| Formula | Space group | Case | Theory | Result | measured |
|---|---|---|---|---|---|
| Ba3In2O3S3 | Imm2 | - | r2SCAN | unit-cell edge length a 4.210 angstrom; b-axis lattice constant 4.931 angstrom; unit cell dimension c 24.95 angstrom; mass per unit volume 5.038 g/cm3; average nearest-neighbor distance 2.418 angstrom | - |
| Mg2NiZn7O10 | Cm | - | PBE+U | unit-cell edge length a 5.708 angstrom; b-axis lattice constant 3.282 angstrom; unit cell dimension c 26.33 angstrom; lattice angle β of the conventional cell 90.70 degrees | - |
| Co2RhNiP2 | P-62m | - | PBE | unit-cell edge length a 6.024 angstrom; unit cell dimension c 6.682 angstrom; mass per unit volume 8.098 g/cm3; average nearest-neighbor distance 2.274 angstrom; min. Rh–1NN distance 2.225 angstrom; largest Rh–ligand distance in the first coordination shell 2.383 angstrom | - |
| orthorhombic potassium thioantimonate | - | - | PBE | unit-cell edge length a 10.90 angstrom; b-axis lattice constant 11.55 angstrom; unit cell dimension c 7.825 angstrom; mass per unit volume 2.476 g/cm3; average nearest-neighbor distance 2.690 angstrom; min. S–1NN distance 2.368 angstrom | a = 10.712, b = 11.289, c = 7.705 Å (diffraction, on the paper's own axes) |
| zirconium digermanide | Cmcm | under uniaxial strain of +1.2% in the [100] direction | PBEsol | unit-cell edge length a 3.838 angstrom; b-axis lattice constant 14.82 angstrom; unit cell dimension c 3.757 angstrom; mass per unit volume 7.348 g/cm3; average nearest-neighbor distance 2.682 angstrom; min. Zr–1NN distance 2.763 angstrom | ZrGe2 (Cmcm): a = 3.789, b = 14.975, c = 3.761 Å (diffraction, on the paper's own axes) |
| Hf4AlSiC2 | Pm | under 20 GPa pressure | PBEsol | unit-cell edge length a 4.858 angstrom; b-axis lattice constant 3.143 angstrom; unit cell dimension c 7.371 angstrom; mass per unit volume 11.84 g/cm3; average nearest-neighbor distance 2.231 angstrom | - |
| In2GaP3 | P3m1 | biaxial ε_∥ = +1%, (0001) plane | PBEsol | unit-cell edge length a 4.093 angstrom; unit cell dimension c 9.905 angstrom; mass per unit volume 4.533 g/cm3; average nearest-neighbor distance 2.457 angstrom; min. P–1NN distance 2.353 angstrom; largest P–ligand distance in the first coordination shell 2.549 angstrom | - |
| Pb3LaTa3O12 | R3m | under uniaxial strain of -1% in the [0001] direction | PBEsol | unit-cell edge length a 5.673 angstrom; unit cell dimension c 26.75 angstrom; mass per unit volume 9.990 g/cm3; average nearest-neighbor distance 2.059 angstrom; min. Pb–1NN distance 2.412 angstrom; largest Pb–ligand distance in the first coordination shell 2.979 angstrom | - |
| ZnTa2O6 | C2/m | at 5 GPa | PBEsol | unit-cell edge length a 9.712 angstrom; b-axis lattice constant 3.743 angstrom; unit cell dimension c 6.394 angstrom; mass per unit volume 8.225 g/cm3; average nearest-neighbor distance 1.871 angstrom; min. Zn–1NN distance 1.914 angstrom | - |
| TiTaSi4 | C2/m | biaxial ε_∥ = +1%, (001) plane | PBEsol | unit-cell edge length a 13.72 angstrom; b-axis lattice constant 3.561 angstrom; unit cell dimension c 7.112 angstrom; mass per unit volume 6.522 g/cm3; average nearest-neighbor distance 2.495 angstrom; min. Ti–1NN distance 2.575 angstrom | - |
| MgSnZn2O4 | P-42m | +0.8% uniaxial strain along [001] | PBE | unit-cell edge length a 4.843 angstrom; unit cell dimension c 4.789 angstrom; mass per unit volume 4.994 g/cm3; average nearest-neighbor distance 2.060 angstrom; min. Mg–1NN distance 2.026 angstrom; largest Mg–ligand distance in the first coordination shell 2.026 angstrom | - |
| In2SeS | P3m1 | under 6 GPa pressure | PBE+D3(BJ) | unit-cell edge length a 3.812 angstrom; unit cell dimension c 15.40 angstrom; mass per unit volume 5.839 g/cm3; average nearest-neighbor distance 2.543 angstrom; min. S–1NN distance 2.494 angstrom; largest S–ligand distance in the first coordination shell 2.494 angstrom | - |
| Ag2CdGeO4 | P-3m1 | - | PBE+D3(BJ) | unit-cell edge length a 3.077 angstrom; unit cell dimension c 12.63 angstrom; mass per unit volume 7.452 g/cm3; average nearest-neighbor distance 2.195 angstrom | - |
| MnCoPd2 | Pmmm | +1% uniaxial strain along [001] | PBE | unit-cell edge length a 2.771 angstrom; b-axis lattice constant 3.708 angstrom; unit cell dimension c 5.517 angstrom; mass per unit volume 9.571 g/cm3; average nearest-neighbor distance 2.686 angstrom; min. Mn–1NN distance 2.712 angstrom | - |
| InBN2 | P3m1 | - | PBEsol | unit-cell edge length a 3.035 angstrom; unit cell dimension c 5.181 angstrom; mass per unit volume 6.174 g/cm3; average nearest-neighbor distance 1.701 angstrom | - |
| Si3C2 | Imm2 | - | PBE | unit-cell edge length a 2.854 angstrom; b-axis lattice constant 2.885 angstrom; unit cell dimension c 29.80 angstrom; mass per unit volume 2.931 g/cm3; average nearest-neighbor distance 1.971 angstrom; min. Si–1NN distance 1.831 angstrom | - |
| niobium diselenide | - | two-dimensional (2D) nanosheet | PBEsol | unit-cell edge length a 3.422 angstrom; average nearest-neighbor distance 2.588 angstrom; thickness t measured between outermost atomic centres 3.344 angstrom | - |
| yttrium chloride | P63/m | - | r2SCAN | unit-cell edge length a 7.504 angstrom; unit cell dimension c 3.956 angstrom; mass per unit volume 3.361 g/cm3; average nearest-neighbor distance 2.764 angstrom; min. Y–1NN distance 2.764 angstrom; largest Y–ligand distance in the first coordination shell 3.002 angstrom | YCl3 (monoclinic, C2/m): density 2.61 g/cm³ (298 K, X-ray density) |
| W3MoGeSi7 | Amm2 | -3% biaxial strain in the (010) plane | r2SCAN | unit-cell edge length a 3.128 angstrom; b-axis lattice constant 6.558 angstrom; unit cell dimension c 15.23 angstrom; mass per unit volume 9.743 g/cm3; average nearest-neighbor distance 2.520 angstrom; min. Ge–1NN distance 2.546 angstrom | - |
| tetragonal germania | - | biaxial ε_∥ = +1%, (001) plane | PBE | unit-cell edge length a 4.531 angstrom; unit cell dimension c 2.891 angstrom; mass per unit volume 5.854 g/cm3; average nearest-neighbor distance 1.898 angstrom; min. Ge–1NN distance 1.898 angstrom; largest Ge–ligand distance in the first coordination shell 1.973 angstrom | unstrained GeO2 (P42/mnm): a = 4.396 Å (298 K, X-ray powder diffraction); unstrained GeO2 (rutile, P42/mnm): density 6.28 g/cm³ (298 K) |
| molybdenum sulfide selenide | P-6m2 | - | PBE+D3(BJ) | unit-cell edge length a 3.212 angstrom; unit cell dimension c 24.84 angstrom; mass per unit volume 6.194 g/cm3; average nearest-neighbor distance 2.454 angstrom | - |
| CdZn3S4 | Amm2 | - | PBEsol | unit-cell edge length a 3.878 angstrom; b-axis lattice constant 9.302 angstrom; unit cell dimension c 9.608 angstrom; mass per unit volume 4.186 g/cm3; average nearest-neighbor distance 2.335 angstrom | - |
| MoVS2Te2 | P3m1 | under uniaxial strain of -0.75% in the [1-100] direction | PBE+D3(BJ) | unit-cell edge length a 3.312 angstrom; unit cell dimension c 12.77 angstrom; mass per unit volume 6.354 g/cm3; average nearest-neighbor distance 2.479 angstrom; min. S–1NN distance 2.326 angstrom; largest S–ligand distance in the first coordination shell 2.418 angstrom | - |
| Sn9Si7 | Cm | - | PBEsol | unit-cell edge length a 8.579 angstrom; b-axis lattice constant 8.551 angstrom; unit cell dimension c 12.11 angstrom; mass per unit volume 4.730 g/cm3; average nearest-neighbor distance 2.564 angstrom; lattice angle β of the conventional cell 90.21 degrees | - |
| Ag3In3SnSb | Pm | +2.4% biaxial strain in the (010) plane | r2SCAN | unit-cell edge length a 5.802 angstrom; b-axis lattice constant 4.373 angstrom; unit cell dimension c 7.618 angstrom; mass per unit volume 7.806 g/cm3; average nearest-neighbor distance 2.848 angstrom; min. Sb–1NN distance 2.871 angstrom | - |
| K6MnTe4 | P63mc | ferromagnetic (0001) planes stacked antiferromagnetically | PBEsol | unit-cell edge length a 10.84 angstrom; unit cell dimension c 8.299 angstrom; mass per unit volume 3.148 g/cm3; average nearest-neighbor distance 3.129 angstrom | K6MnTe4 (P63mc): a = 10.911, c = 8.387 Å (diffraction) |
| YScIn2N4 | Pm | - | r2SCAN | unit-cell edge length a 5.731 angstrom; b-axis lattice constant 3.339 angstrom; unit cell dimension c 10.92 angstrom; mass per unit volume 6.763 g/cm3; average nearest-neighbor distance 2.315 angstrom; lattice angle β of the conventional cell 99.60 degrees | - |
| Mg2TiSiO6 | R3 | -2.4% uniaxial strain along [0001] | PBEsol | unit-cell edge length a 4.943 angstrom; unit cell dimension c 13.24 angstrom; mass per unit volume 3.922 g/cm3; average nearest-neighbor distance 1.852 angstrom; min. Ti–1NN distance 1.885 angstrom; largest Ti–ligand distance in the first coordination shell 2.051 angstrom | - |
| CoCu | P-6m2 | - | PBE | unit-cell edge length a 2.492 angstrom; unit cell dimension c 4.266 angstrom; mass per unit volume 8.864 g/cm3; average nearest-neighbor distance 2.492 angstrom | - |
| Ag2Cu3InSn2 | Pm | - | r2SCAN | unit-cell edge length a 5.370 angstrom; b-axis lattice constant 4.186 angstrom; unit cell dimension c 6.447 angstrom; mass per unit volume 8.753 g/cm3; average nearest-neighbor distance 2.650 angstrom; lattice angle β of the conventional cell 96.81 degrees | - |
| TiTaSi2 | Immm | biaxial ε_∥ = +2%, (010) plane | PBE | unit-cell edge length a 3.642 angstrom; b-axis lattice constant 4.466 angstrom; unit cell dimension c 7.671 angstrom; mass per unit volume 7.585 g/cm3; average nearest-neighbor distance 2.634 angstrom; min. Si–1NN distance 2.622 angstrom | - |
| GaB5N4P2 | Amm2 | under 1 GPa pressure | PBE+D3(BJ) | unit-cell edge length a 6.538 angstrom; b-axis lattice constant 2.820 angstrom; unit cell dimension c 15.14 angstrom; mass per unit volume 2.876 g/cm3; average nearest-neighbor distance 1.559 angstrom; min. N–1NN distance 1.384 angstrom | - |